Computed values

Formula, Space group, Case, Method, Remark, Highest optical phonon frequency at Γ [cm-1], experiment
Sr6CN2Se, "P4/mmm, tetragonal", -, PET-OMAD-S (machine-learned potential), without LO-TO splitting, 488, -
W6Mo, "Fmmm, orthorhombic", -, PET-OMat-S (machine-learned potential), without LO-TO splitting, 232, -
α-cristobalite silica, -, sheared by +2.25% between the [110] and [001] axes, BKS (force field), without LO-TO splitting, 1236, "unstrained SiO2 (P41212): highest zone-centre phonon 1196 cm⁻¹ (powder, infrared spectroscopy)"
Mg3SSe2, "I-4m2, tetragonal", -, r²SCAN, without LO-TO splitting, 359, -
KNbO3 (potassium niobate), "P4mm, tetragonal", "ε_[100] = +2.4%, uniaxial", r2SCAN+D3(BJ), without LO-TO splitting, 586, "unstrained KNbO3 (orthorhombic perovskite, Amm2): highest zone-centre phonon 602 cm⁻¹ (ceramic, 300 K, Raman scattering)"
ordered GeS0.5Se1.5, "C2, monoclinic", -, PBE, without LO-TO splitting, 347, -
BaBiO2Cl, Cmcm, -2% biaxial strain in the (001) plane, PET-OMat-S (machine-learned potential), without LO-TO splitting, 543, -
NbP, I41md, +0.75% biaxial strain in the (100) plane, PET-MAD-S 1.6 (machine-learned potential), without LO-TO splitting, 355, "unstrained NbP (non-centrosymmetric body-centred tetragonal (NbAs type), I41md): highest zone-centre phonon 389.2 cm⁻¹ (single crystal, 300 K, polarized micro-Raman)"
NaYF4 (sodium yttrium fluoride), "R-3m, rhombohedral", using the NaScF4 cell parameters, PBEsol, without LO-TO splitting, 482, -
zinc blende Si0.5Ge0.5, "F-43m, cubic", +1.6% (110) biaxial strain, PET-MAD-S 1.6 (machine-learned potential), without LO-TO splitting, 405, "Si0.5Ge0.5 (diamond-type random alloy, Fd-3m): highest zone-centre phonon 490 cm⁻¹ (film, 300 K, Raman scattering)"
B2NP, R3m, -1.5% biaxial strain in the (0001) plane, GFN1-xTB (tight binding), without LO-TO splitting, 969, -
rock salt zinc oxide, -, "(001)-plane biaxial strain: +1%, cell clamped out of plane", PET-MAD-S 1.6+D3(BJ) (machine-learned potential), without LO-TO splitting, 270, "unstrained ZnO (P63mc): highest zone-centre phonon 551.7 cm⁻¹ (single crystal, 10 K, inelastic neutron scattering)"
CoAu2Ag, "Pmm2, orthorhombic", -, EAM (force field), without LO-TO splitting, 187, -
tetragonal rutile tin dioxide, -, -2.4% (110) biaxial strain, PET-MAD-S 1.6 (machine-learned potential), without LO-TO splitting, 819, "unstrained SnO2 (rutile (cassiterite), P42/mnm): highest zone-centre phonon 773 cm⁻¹ (Raman)"
Rh3Al4, "Cm, monoclinic", -, MACE-MPA-0 (machine-learned potential), without LO-TO splitting, 352, -
ordered W0.25Mo0.75S2, "Imm2, orthorhombic", -, GFN1-xTB (tight binding), doubtful: it relaxed to a cell whose proportions differ from the given one's by over 8%; without LO-TO splitting, 429, -
Pd2AuIn2, "P3m1, trigonal", -, PET-OMat-S (machine-learned potential), without LO-TO splitting, 189, -
HfTaSe4, -, two-dimensional crystal, r²SCAN, without LO-TO splitting, 248, -
ordered Cd0.5Zn0.5S, "P-4m2, tetragonal", "ε_[100] = -4.5%, uniaxial", MACE-MPA-0 (machine-learned potential), without LO-TO splitting, 301, -
Cd2SSe, P-4m2, -, MACE-MPA-0 (machine-learned potential), without LO-TO splitting, 227, -
GeZr2O6, C222, -, PBE, without LO-TO splitting, 935, -
hexagonal close-packed rhenium, -, -, r²SCAN, without LO-TO splitting, 114, -
hcp platinum, -, +1.5% (0001) biaxial strain, MACE-MPA-0 (machine-learned potential), without LO-TO splitting, 153, -
ordered Sc0.5Ga0.5N, "R-3m, rhombohedral", using the ScInN2 cell parameters, PBE, without LO-TO splitting, 510, -